{"formula": "Rb2TeBr2Cl2I2", "sg": "C2/m", "case": "-3% uniaxial strain along [010]", "xc": "HSE", "unit cell dimension a [Å]": 11.06, "unit-cell edge length b [Å]": 10.98, "unit-cell parameter c [Å]": 7.880, "density ρ [g/cm^3]": 3.695, "average nearest-neighbor distance [Å]": 2.858, "minimum distance from I to its nearest neighbors [Å]": 2.924}
{"formula": "Ti2S3Se", "sg": "Pm", "xc": "revTPSS", "electronic DOS in a window of about ±0.2 eV centered on the Fermi energy [states/eV per atom]": 0.181}
{"formula": "Cs₂LaYO₄", "sg": "P2/m, monoclinic", "xc": "optB88-vdW", "directional harmonic mean hole mass ⟨1/m_h*⟩⁻¹ [m₀]": 1.073}
{"formula": "GaCu₂Ag", "sg": "P4/mmm, tetragonal", "case": "on the lattice of AuCu2Ag", "xc": "OFR2", "electronic DOS in a window of about ±0.2 eV centered on the Fermi energy [states/eV per atom]": 0.304, "average band velocity magnitude at E_F [10⁵ m/s]": 10.40}
{"formula": "BaSrLaNbO₆", "sg": "Cm, monoclinic", "xc": "GW (G0W0@r2SCAN)", "calculated band gap [eV]": 4.83}
{"formula": "PtPd2Ni6", "sg": "C2/m", "xc": "AM05", "electronic DOS in a window of about ±0.2 eV centered on the Fermi energy [states/eV per atom]": 1.662, "degree of spin polarisation around E_F [%]": -73.21, "largest local magnetic moment (spin contribution) [Bohr magnetons]": 0.727}
{"formula": "CuAgSc₂S₃Te", "sg": "Cm, monoclinic", "xc": "rMS-RPBEl", "average electron effective mass [m₀]": 0.94}
{"formula": "HfTiTl₄Al₆", "sg": "Fmm2, orthorhombic", "xc": "r²SCAN", "calculated band gap [eV]": 0.00}
{"formula": "C8H8BrNO2", "sg": "P21", "case": "at 1 GPa", "xc": "r2SCAN+D3(BJ)", "first-shell N bond distance (max.) [Å]": 1.012}
{"formula": "CaS₂C₂O₆F₆", "sg": "R-3, rhombohedral", "case": "-2.4% biaxial strain in the (0001) plane", "xc": "rev-vdW-DF2", "remark": "doubtful", "directional harmonic mean hole mass ⟨1/m_h*⟩⁻¹ [m₀]": 4.624}
{"formula": "B₅N₃As₂", "sg": "Cm, monoclinic", "xc": "MACE-MPA-0 (machine-learned potential)", "remark": "doubtful: it relaxed to a cell whose proportions differ from the given one's by over 8%", "cell volume per atom [A^3/atom]": 8.7}
{"formula": "In2AlAsSb2", "sg": "F222", "case": "+3% uniaxial strain along [001]", "xc": "MACE-MPA-0 (machine-learned potential)", "strain energy per atom [meV/atom]": 4.248, "uniaxial stress σ (positive in tension) [GPa]": 1.755}
{"formula": "Fe₂Cr₃O₁₂", "sg": "P2₁/c, monoclinic", "xc": "r²SCAN", "remark": "not the ground state", "largest local magnetic moment (spin contribution) [Bohr magnetons]": 3.972}
{"formula": "magnesium acetylide", "sg": "P4₂/mnm, tetragonal", "case": "+3% biaxial strain in the (100) plane, other dimensions held", "xc": "GGA-PBEsol", "strain energy per atom [meV/atom]": 9.931, "mean in-plane normal stress in the tension-positive convention [GPa]": 4.292}
{"formula": "Au₂Se", "sg": "Pn-3m, cubic", "xc": "GGA-PBEsol", "directional harmonic mean hole mass ⟨1/m_h*⟩⁻¹ [m₀]": 0.603, "polycrystalline shear modulus in the Voigt-Reuss-Hill approximation [GPa]": 1.88, "Hill-averaged Young's modulus [GPa]": 5.58, "C11 [GPa]": 68.48, "C12 [GPa]": 64.97}
{"formula": "alpha-tin selenide", "case": "+2.25% shear strain between [010] and [001]", "xc": "HSE", "calculated band gap [eV]": 1.10, "measured": "unstrained SnSe (orthorhombic GeS type, Pnma): band gap 0.9 eV"}